DFT results

r²SCAN gives Sn4SbAs2 (space group Ama2) (remark: doubtful: it includes the strain energy of another functional's geometry) an energy relative to the I-42m order of 28.53 meV/atom.
PBEsol gives Rb2Ge2PAs (space group P3m1) a volume of 27 Å³ per atom.
In experiments on TaMnP (Pnma), a = 6.132, b = 3.557, c = 7.167 Å (single crystal, 293 K, single-crystal X-ray diffraction, on the paper's own axes). PBE gives TaMnP (space group Pnma) a lattice constant a of 6.072 Å, a lattice constant b of 3.660 Å and a lattice constant c of 7.006 Å.
PET-OMat-S (machine-learned potential) gives IrPtNi4Al6 (space group I4mm) a lowest optical phonon at the zone centre (negative if imaginary) of 88.40 cm⁻¹.
PBEsol predicts that Al3ScO6 (space group R-3) has an electron effective mass of 0.41 electron masses.
rVV10 gives NbTiMoSe6 (space group P3m1) a computed band gap of 0.0 eV.
SevenNet-l3i5 (machine-learned potential) predicts that BaSr4Mg4 (space group I4/mmm) (remark: doubtful: it relaxed to a cell whose proportions differ from the given one's by over 8%) has a volume of 40 Å³ per atom.
EAM (force field) predicts that Co3Cu2 (space group R-3m) has an elastic constant C44 of 48.73 GPa, a Poisson's ratio (Hill average) of 0.325, a longitudinal speed of sound in a polycrystal of 5.041 km/s, a transverse speed of sound in a polycrystal of 2.567 km/s and an elastic Debye temperature of 380.2 K.
r²SCAN predicts that ZnAl2O4 spinel (space group Fd-3m) has an electron effective mass of 0.37 electron masses.
PET-OMat-S (machine-learned potential) gives Nb2WCo4Cu (space group Pmmm) a volume of 13 Å³ per atom.
DD-r2SCANH predicts that rorisite (CaFCl) (space group P4/nmm) (+1.2% biaxial strain in the (001) plane) has a computed smallest direct gap of 9.235 eV.
rev-vdW-DF2 predicts that YGaO3 (space group P4mm) (on the lattice of BiGaO3) has an electron effective mass of 0.30 electron masses.
PBEsol gives Hf2PdNi3Al2 (space group P3m1) (-0.5% uniaxial strain along [11-20]) a computed band gap of 0.0 eV.
PET-OMAD-S (machine-learned potential) gives Y2ZnSnN4 (space group Pm) a volume of 16 Å³ per atom.
r²SCAN predicts that Mn3NiAl4 (space group Pmmm) has a volume of 13 Å³ per atom.
DD-r2SCANH predicts that Sr2NbIrO6 (space group Fm-3m) has a computed smallest direct gap of 3.064 eV.
MACE-MPA-0 (machine-learned potential) gives NbHf2SiC4 (space group P3m1) a formation energy of -0.1 eV per atom.
HSE06 gives Ca2BiI (space group P4/mmm) (P2/m order with 67% unlike pairs) (remark: doubtful: it includes the strain energy of another functional's geometry) an energy relative to the R-3m order of 61.50 meV/atom.
r²SCAN gives Li2TlGaSe4 (space group I-42m) a hole mass (harmonic mean over directions) of 0.405 m_e.
PBEsol predicts that SrPdSi2 (space group Cmcm) has a formation energy of -0.7 eV per atom.
PET-OMat-S (machine-learned potential) gives CuZr (space group Pm-3m) a volume of 17 Å³ per atom.
LDA+U predicts that H4NiO2I2 (space group Pmna) (at 2.5 GPa) has a magnetic moment of 0.2 μB per atom.
HSE06 gives ZnCd4S3Se2 (space group R3m) a computed smallest direct gap of 1.733 eV.
PBEsol gives TaNbW6 (space group P4/mmm) (remark: doubtful: it relaxed to a cell whose proportions differ from the given one's by over 8%) a density of states within about 0.4 eV of the Fermi level of 0.402 states/eV per atom.
PBEsol predicts that Mg5S4Te (space group I-4) has a volume of 24 Å³ per atom.
PBEsol gives Ni5LiP (space group P4/mmm) (+4.5% uniaxial strain along [110], other dimensions held) a magnetic moment of 0.1 μB per atom.
HSE06 gives ScMn2Ga4 (space group I4/mmm) a computed band gap of 0.0 eV.
HSE06 predicts that PbBeSTe (space group I-4m2) has a volume of 25 Å³ per atom.
PBEsol+SOC gives BaYMn4P4 (space group P4/mmm) (at 3 GPa) a density of states within about 0.2 eV of the Fermi level of 0.470 states/eV per atom, a largest spin moment on one atom of 1.725 μB and a largest orbital moment on one atom, in size of 0.021 μB.
PBEsol predicts that Cr3Zn (space group Cmmm) has a formation energy of 0.1 eV per atom.
r²SCAN gives Co4Ga3Ge (space group R-3m) (on the lattice of Co4Ga3Sn) an elastic constant C13 of 81.19 GPa, an elastic constant C33 of 193.0 GPa, an elastic constant C44 of 56.21 GPa, a largest spin moment on one atom of 0.856 μB, a Poisson's ratio (Hill average) of 0.298 and a longitudinal speed of sound in a polycrystal of 4.882 km/s.
PBE0 predicts that Cd2LuSbO6 (space group C2/m) has a computed band gap of 3.8 eV.